Calculated properties

Within MACE-MPA-0 (machine-learned potential), trigonal AuBiPb [P3m1, trigonal] is found to have an elastic stiffness coefficient c11 of 39.95 GPa, an elastic stiffness coefficient c12 of 20.59 GPa, an elastic stiffness coefficient c13 of 8.83 GPa, an elastic stiffness coefficient c33 of 14.42 GPa and an elastic stiffness coefficient c44 of -0.23 GPa.
triclinic AuLuPd₃ [P-1, triclinic] was studied in PET-OMAD-S (machine-learned potential), where its bulk modulus B equals 144 GPa.
Within HSE12, cubic AuRh₇ [Fm-3m, cubic] is found to have a Voigt-Reuss-Hill Poisson ratio ν_VRH of 0.306, a longitudinal acoustic velocity (polycrystalline average) of 5.607 km/s, a polycrystalline shear wave velocity of 2.965 km/s and an elastic Debye temperature θ_D of 410.2 K.
Within LAK, triclinic C₁₈H₁₀Cl₂O₂S₂ [P-1, triclinic] (uniaxial ε_[100] = -3.6%, ε_⊥ = 0) (remark: doubtful) is found to have a hole eff. mass (directional harmonic avg.) of 6.786 m0.
Within PBEsol+D3(BJ), rhombohedral S₂Se [R-3m, rhombohedral] is found to have a cell volume per atom of 19.5 Å^3/atom.
Th2NAsO [Cm] was studied in PBEsol, where its hole eff. mass (directional harmonic avg.) equals 0.799 m0, its Hill-averaged shear modulus G_H equals 72.92 GPa, its Hill-averaged Young's modulus equals 185.8 GPa, its ω_max(Γ) of the simulation cell equals 530.5 cm^-1, its ΔE vs. P3m1 order equals 1.226 meV per atom and its Voigt-Reuss-Hill Poisson ratio ν_VRH equals 0.274.
MnRhCoAl [P-42m] was studied in PBEsol, where its cell volume per atom equals 12.3 Å^3/atom.
Bi2Te3 [P21/m] was studied in r2SCAN+D4, where its cell volume per atom equals 36.5 Å^3/atom. In the lab, Bi2Te3 (R-3m) shows a volume of 33.87 Å³/atom (diffraction).
orthorhombic ClGeI [Pnma, orthorhombic] (constrained to the SnClI lattice) was studied in optB88-vdW, where its calculated minimum direct band gap equals 2.052 eV.
tetragonal BaFeMnP₂ [I-4m2, tetragonal] was studied in PBEsol+DMFT, where its largest lasting magnetic moment of any d shell in the paramagnetic regime equals 0.911 μB, its largest equal-time local magnetic moment of any d shell equals 2.119 μB and its QP mass enhancement equals 1.789.
Within r2SCAN, orthorhombic Nb₅NiPtTi [Pmm2, orthorhombic] ((100) plane strained biaxially by +1.5%, remaining dimensions unchanged) is found to have a calculated bandgap energy of 0.00 eV.
monoclinic AlGa₄In₃P₈ [Pm, monoclinic] was studied in GFN1-xTB (tight binding), where its cell volume per atom equals 23.5 Å^3/atom.
Within PBEsol, HfO2 [P42/nmc] is found to have a cell volume per atom of 10.8 Å^3/atom. In experiments on HfO2 (P21/c), the volume is 11.53 Å³/atom (diffraction).
rhombohedral Te₄Ti₃ [R-3m, rhombohedral] was studied in LDA, where its cell volume per atom equals 24.0 Å^3/atom.
Within MS2, cubic AuV [Pm-3m, cubic] is found to have a mean magnitude of the group velocity on the Fermi surface of 3.698 10⁵ m/s, a spin polarisation near the Fermi level of 42.57 % and a highest spin moment of any atom of 1.962 μB.
C10H6N4O4 [Fmmm] (at 1.5 GPa) was studied in r2SCAN+D3(BJ) (remark: without LO-TO splitting), where its maximum zone-center phonon frequency (no LO-TO splitting) equals 3221 cm^-1.
tetragonal InNiPdSn [P4mm, tetragonal] (-2.4% strain applied along the [001] axis) was studied in r2SCAN, where its lattice parameter a equals 3.637 Å, its lattice parameter c equals 5.327 Å, its calculated density equals 9.397 g/cm3, its average nearest-neighbor distance equals 2.598 Å, its smallest first-neighbour distance of palladium equals 2.575 Å and its longest center-to-vertex distance in the Pd coordination polyhedron equals 3.070 Å.
Within HSE06, monoclinic Fe₂K₆O₅ [Cm, monoclinic] (uniaxial ε_[001] = +1.6%, ε_⊥ = 0) is found to have a calculated minimum direct band gap of 2.805 eV, a highest spin moment of any atom of 3.575 μB, a strain energy of 0.600 meV per atom and a uniaxial stress (tension positive) of 0.691 GPa.
Within r2SCAN, tetragonal Cu₄S₄Zr [I-42m, tetragonal] is found to have an enthalpy of formation of -0.72 eV per atom.
Within HSE06, orthorhombic Ge₂PbSSe₂ [Imm2, orthorhombic] is found to have a calculated minimum direct band gap of 0.730 eV and a median photon energy hν for optical transitions of 3.105 eV.
Within PBEsol+DMFT, monoclinic Hf₂S₂Se₄V [Cm, monoclinic] (constrained to the Hf₂TaS₂Se₄ lattice) is found to have a largest lasting magnetic moment of any d shell in the paramagnetic regime of 1.179 μB, a largest equal-time local magnetic moment of any d shell of 2.011 μB and a QP mass enhancement of 1.957.
Within MS-B86bl, orthorhombic CLu₄SSe [Imma, orthorhombic] is found to have a mean density of states in a window of roughly ±0.4 eV centred on E_F of 0.426 states/eV per atom.
Within SevenNet-l3i5 (machine-learned potential), double perovskite Sr2AlTaO6 [Fm-3m] (-1% uniaxial strain along [110]) is found to have a strain energy of 0.991 meV per atom and a uniaxial stress (tension positive) of -2.623 GPa.
tetragonal AgHfMn [I4mm, tetragonal] was studied in MS-PBEl, where its magnetic moment per atom equals 1.05 Bohr magnetons per atom.